Simulation summary

formula; space group; system; functional; remark; result; experiment
ordered W₀.₅Mo₀.₅S₁.₅Te₀.₅; #160; -; AK13; -; "calculated widest gap near the Fermi level 0.593 eV; calculated gap between filled and empty levels 0.593 eV"; -
iron trigallide (FeGa₃); #136; substitutional Co on the Fe site, 1 out of 8; optB88-vdW; doubtful: the moment doesn't fit the electron count, so bands are partly filled on this k-mesh; "calculated widest gap near the Fermi level 0.290 eV; calculated gap between filled and empty levels 0.000 eV"; -
ordered Hf₀.₅Zr₀.₅S₂; #15; neutral S self-interstitial, 36-atom supercell; HSE06+D3(BJ); -; "calculated widest gap near the Fermi level 1.814 eV; calculated gap between filled and empty levels 1.814 eV"; -
Al₇P₆Sb; #146; neutral P-on-Sb antisite, 56-atom supercell; TASK; -; "calculated widest gap near the Fermi level 2.310 eV; calculated gap between filled and empty levels 2.310 eV"; -
As₄Ni₄Ti₃; #121; substitutional P on the As site (site 2 of 2), 1 out of 12; GW (G₀W₀@PBEsol); -; "calculated widest gap near the Fermi level 0.969 eV; calculated gap between filled and empty levels 0.969 eV"; -
nickel tantalate (NiTa₂O₆); #136; -; HSE06 hybrid DFT; -; "calculated widest gap near the Fermi level 4.219 eV; calculated gap between filled and empty levels 4.219 eV; largest spin moment on one atom 1.735 μB"; ordered moment 1.6 μB (for Ni, 1.5 K, neutron powder diffraction)
ordered PbZr₀.₅Ti₀.₅O₃; #8; substitutional N on the O site (next to 2 Zr), 1 out of 18; HSE06 hybrid DFT; -; "calculated widest gap near the Fermi level 1.490 eV; calculated gap between filled and empty levels 1.435 eV; net spin moment of the cell 1 μB; largest spin moment on one atom 0.701 μB"; -
Ca₆GeO₈; #225; neutral Ca vacancy, 30-atom supercell; WC; -; "calculated widest gap near the Fermi level 2.800 eV; calculated gap between filled and empty levels 0.000 eV"; -
CaGeTe2; R-3m; -; DFT (PBEsol); -; "calculated widest gap near the Fermi level 1.514 eV; calculated gap between filled and empty levels 1.514 eV"; -
AlGa₆N₇; #8; neutral Ga-on-N antisite (site 2 of 7), 28-atom supercell; DD-r2SCANH; doubtful: the moment doesn't fit the electron count, so bands are partly filled on this k-mesh; "calculated widest gap near the Fermi level 1.354 eV; calculated gap between filled and empty levels 0.000 eV; net spin moment of the cell 1 μB; largest spin moment on one atom 0.171 μB"; -
GeS; P21/m; Pb substituting for Ge, 4.17% Pb; DFT-LDA; -; "calculated widest gap near the Fermi level 0.352 eV; calculated gap between filled and empty levels 0.352 eV"; undoped GeS (orthorhombic, Pnma): band gap 1.8 eV
Ag₃K₂RbSb₂; #166; -; HSE06 hybrid DFT; -; "calculated widest gap near the Fermi level 1.747 eV; calculated gap between filled and empty levels 1.747 eV"; -